Computed values

crystal, symmetry, case, theory, remark, result, measured
MgHf2N3, Immm, -, r²SCAN, -, formation energy -1.76 eV atom⁻¹, -
Er4PdHg, F-43m, -, r2SCAN+rVV10, -, elongation of the equilibrium morphology 1; flatness of the equilibrium crystal shape 1; mean surface energy of the equilibrium morphology 1.42 J/m²; energy of formation for a particle 5 nanometres in size -0.325 eV atom⁻¹; sphericity of the Wulff shape 0.98; area fraction of {100} facets in the Wulff shape 2.3 %, -
Mg2ZnO3, Cmc21, (110) surface, the study of adsorption in HSE06 (starting from r2SCAN's structures), at this coverage, H adsorption energy (HSE06) 0.784 eV, -
Sc2GeO5, C2/c, -, r²SCAN, -, density 4.04 g/cm3; decomposition energy (negative if stable) 44 meV atom⁻¹; E_coh 6.34 eV atom⁻¹, -
Fe5Ir, Cmmm, (101) surface plane, r²SCAN, -, E_surf 2.65 J/m², -
Mn2FeAl3, P4/mmm, -, r²SCAN, the magnetic order is undecided, total magnetic moment per atom 0.50 μB/atom, -
Be8Cd8Si16As31P, P1, (01-2) surface plane, r²SCAN, may be polar, E_surf 0.81 J/m², -
TcBe4Cd3Sn8P16, I-4, -, r²SCAN, -, elastic shear modulus 35 GPa; Young modulus 91 GPa, -
TbAl, Cmcm, (010) surface, r²SCAN, -, work function Φ 2.66 eV, -
Ba3Ta4O12F2, R-3m, -, HSE06, -, computed band gap Eg 4.79 eV, -
TiTaCu2, P4/nmm, "(001) surface plane, slab: large", RPBE, -, RPBE ΔE_ads(*H) 0.10 eV; RPBE Ead(OH) -0.034 eV; RPBE adsorption energy of H relative to that of OH 0.14 eV, -
Ti5VC6, C2/m, (10-1) surface plane, r²SCAN, -, E_surf 1.64 J/m², -
tetragonal Y2Ge2O7, -, "ion: Cu, by: interstitial, directions: 1", "r2SCAN (on a learned potential's structures, which DFT didn't relax again where its forces were small, with any size correction from that potential's own relaxations)", -, migration energy Em of Cu_i along the easiest route 1.281 eV, -
MnGeBr4, C2/m, -, r2SCAN+U+rVV10, -, energy barrier for interlayer sliding 1.03 meV/Å^2; interlayer slip barrier (harder-to-shear interface if there are two) 1.03 meV/Å^2, -
BaMgP2O7, P21/c, -, r²SCAN, -, cell volume per atom 13.6 A^3/atom, volume 13.47 Å³/atom (diffraction)
Zr3O3N2, Cmcm, -, HSE06, -, electron Fermi-surface complexity factor calculated with the HSE06 hybrid functional 2.1; smallest principal electron effective mass (HSE06) 0.39 m_e; maximum eigenvalue of the electron effective mass tensor at the HSE06 level 3.64 m_e; minimum vertical separation between the two lowest conduction bands near the CBM (HSE06) 0.00 eV; assured electron complexity factor (HSE06) 2.1; assured HSE06 electron DOS effective mass 1.57 m_e, -
CuGe2As3, Cc, -, r2SCAN+rVV10, -, elastic shear modulus 43 GPa; Young modulus 108 GPa, -
ZnBeS2, R3m, -, HSE06+D3, -, total magnetic moment per atom 0.00 μB/atom, -
CaNi2Al5, Immm, -, r²SCAN, -, B0 90 GPa, -
CsSbI4, C2/c, (010) surface plane, r2SCAN+rVV10, -, ionization potential (IP) 6.15 eV, -
zincospiroffite (Zn2Te3O8), -, -, HSE06, -, total magnetic moment per atom 0.00 μB/atom, -
Ba3Nb4O12, Im-3m, "neutral O vacancy, O-rich", r²SCAN, -, formation enthalpy 6.37 eV, -
ScInS2, P63/mmc, -, r²SCAN, -, elastic shear modulus 31 GPa; Young modulus 77 GPa, -
Ag2Nb4O11, Cc, (100) surface plane, r²SCAN, from the mean of two faces 0.9 eV apart, semi-local DFT electron affinity (EA) 5.08 eV; ionisation potential from a semi-local functional 7.72 eV, -
La2AgIn8, P4/mmm, C at an interstitial site (C_i), r²SCAN, -, C binding energy (one added atom) -2.18 eV; effective volume of one added carbon atom 8.8 Å³; Δμ_tot of the cell upon incorporation of a single C atom 0.00 μB, -
wurtzite CdTe, P63mc, (11-20) surface, the study of adsorption in HSE06 (starting from r2SCAN+rVV10's structures), -, CO adsorption energy (HSE06) -0.10 eV, -
L21 Ru2FeSi, -, -, r²SCAN, -, cell volume per atom 12.7 A^3/atom, -
BaSr2MgSi2O8, P-3m1, (01-11) surface plane, "G₀W₀@r2SCAN, with the vacuum from r2SCAN", about 2.3 eV more on a face of like energy, G0W0 electron affinity of the most stable surface -2.02 eV; G0W0 ionization potential of the most stable surface 5.83 eV, -
Cd4SeS3, P-43m, -, r²SCAN, -, cell volume per atom 26.2 A^3/atom, -
YMgAl, P-62m, (11-21) surface, r²SCAN, -, r²SCAN adsorption energy of F -3.163 eV, -
LaNiZn, P-62m, (11-21) surface plane, the study of adsorption in HSE06 (starting from r2SCAN's structures), -, COOH adsorption energy (HSE06) -2.28 eV; adsorption energy of COOH relative to that of HCOO at the HSE06 level 0.85 eV; HCOO adsorption energy (HSE06) -3.13 eV, -
HfTaN2, Pbcm, C at an interstitial site (C_i), r²SCAN, -, Δμ_tot of the cell upon incorporation of a single C atom 0.00 μB, -